Q: What does vdW-DF-cx give for CdCl2-type CoCl2?
A: The volume per atom is 19.9 Å^3/atom.
Experimentally, it has a volume of 21.09 Å³/atom (diffraction).

Task: estimate the r2SCANh result for Ag2KSbS4 in I-42m.
Answer: computed lowest direct bandgap 2.28 eV

Q: What does B3LYP give for Fe4Bi2O9 in Pbam (structure optimized with r2SCAN+U)?
A: The computed lowest direct bandgap is 3.48 eV.
As measured, Fe4Bi2O9 (Pbam) has a smallest direct gap of 2.8 eV (film, optical).

Q: What does rVV10 give for sphalerite-type CuF?
A: The ΔEf is -0.91 eV/atom.

Q: What does r2SCANh give for C16 Zr2Ni in I4/mcm?
A: The volume per atom is 18.3 Å^3/atom.
As measured, Zr2Ni (I4/mcm) has a volume of 18.47 Å³/atom (diffraction).

Task: estimate the vdW-DF3-opt2 result for ilmenite TiNiO3 (remark: in its own antiferromagnetic order).
Answer: magnetization M 0.00 μB/atom
Experiment gives it a saturation moment per atom of 0.446 μB (in a saturating field, 1.5 K, pulsed-field magnetisation).

Q: What does r2SCAN+rVV10 give for BaYb2CuO5 in Pnma?
A: The cohesive energy is 5.63 eV/atom.

Q: What does HLE17 give for Ag2KPS4 in I-42m (geometry: r2SCAN)?
A: The computed bandgap energy is 2.07 eV.
Measurements on it find a band gap of 2.92 eV (powder, optical absorption edge).

Q: What does optB86b-vdW give for monoclinic W2YbKO8?
A: The magnetization M is 0.08 μB/atom.

Q: What does r2SCAN0 give for cubic SnBaO3 in Pm-3m?
A: The C33 is 319 GPa, the C44 is 113 GPa and the C66 is 113 GPa.

Task: estimate the MACE-MPA-0 (a learned potential that was trained on PBE), at its own relaxed structure and not DFT's result for orthorhombic GeS2 in Fdd2.
Answer: volume per atom 28.6 Å^3/atom
In experiments on it, the volume is 24.82 Å³/atom (diffraction).

Q: What does DFT (PBE) give for diamond-cubic Ge in Fd-3m?
A: The modulus of elasticity in shear (isotropic) is 45.4 GPa, the effective isotropic Young modulus Y is 109 GPa, the Poisson's ratio of a randomly oriented polycrystal is 0.194, the C11 is 104 GPa, the C12 is 36.7 GPa and the C13 is 36.7 GPa.
When it is measured, the shear modulus is 55.7 GPa (isotropic average), the Young's modulus is 136 GPa (diamond, isotropic polycrystal average), the Poisson's ratio is 0.26 (296 K), the C11 is 129.2 GPa (single crystal, 273 K, high purity) and the C12 is 48.3 GPa (diamond, 300 K).